wurtzite AlN (space group P63mc), +3.6% biaxial strain in the (0001) plane; GGA-PBEsol; unit cell dimension a 3.226 Å; lattice parameter c 4.860 Å; crystallographic density D_x 3.108 g/cc; average distance from each atom to its closest neighbor 1.913 Å; shortest bond length from Al to its first coordination sphere 1.913 Å; longest Al bond length in the first coordination shell 1.933 Å [expt.: unstrained AlN (hexagonal, P63mc): density 3.255 g/cm³ (298 K); unstrained AlN (wurtzite, P63mc): a = 3.111, c = 4.978 Å (298 K)]
Y3AlP4 (space group Pm-3m); GGA-PBEsol; ν (Hill average) 0.249; speed of sound (longitudinal, polycrystalline) 6.192 km s⁻¹; S-wave velocity of the polycrystalline material 3.580 km s⁻¹; elastic Debye temperature θ_D 428.8 K
In2AlSb2As (space group P3m1); GGA-PBEsol (remark: without LO-TO splitting); top zone-centre optical mode 343 cm⁻¹
cubic BaNbO3; SevenNet-l3i5 (machine-learned potential); volume per atom 14.3 Å³/atom [expt.: volume 13.18 Å³/atom (diffraction)]
GeSiSb2Cl2 (space group Pmm2), on the lattice of GeSiAs2Cl2; r2SCAN+D3(BJ); average distance from each atom to its closest neighbor 2.414 Å; average of the 2 shortest interatomic distances from the Sb site 2.523 Å
Fe4Co3Ni (space group Pmm2), -1% biaxial strain in the (010) plane; SevenNet-l3i5 (machine-learned potential); strain-induced change in total energy 2.433 meV/atom; ⟨σ_∥⟩ (tension positive) -3.493 GPa
hexagonal close-packed Sn, at 1.5 GPa; SevenNet-0 (machine-learned potential) (remark: without LO-TO splitting); top zone-centre optical mode 67 cm⁻¹ [expt.: Sn (β-Sn, I41/amd): highest zone-centre phonon 126.6 cm⁻¹ (Γ5 mode, zero-pressure value of fit to pressure data, Raman spectroscopy)]
AsGaAl2N4 (space group Pm); GGA-PBEsol; unit cell dimension a 5.431 Å; b lattice parameter 3.113 Å; lattice parameter c 5.472 Å; crystallographic density D_x 4.596 g/cc; average distance from each atom to its closest neighbor 1.911 Å; β (conventional cell) 96.03 °
2H delafossite CuGaO2, +3% biaxial strain in the (0001) plane; RPBE; theoretical min. direct gap 1.609 eV [expt.: unstrained CuGaO2 (Pna21): band gap 1.47 eV (powder, diffuse reflectance absorption edge)]
HfWNbC3 (space group P3m1), on the lattice of HfWVC3; GGA-PBEsol; density of states N(E) averaged over approximately E_F ± 0.2 eV 0.326 states/eV per atom
InMnF4 (space group P-43m); CHGNet 0.3.0 (machine-learned potential) (remark: not the ground state; without LO-TO splitting); top zone-centre optical mode 479 cm⁻¹
Zn3TeO6 (space group R3); GGA-PBEsol (remark: doubtful); harmonic mean of the directional hole effective masses 1.870 m_0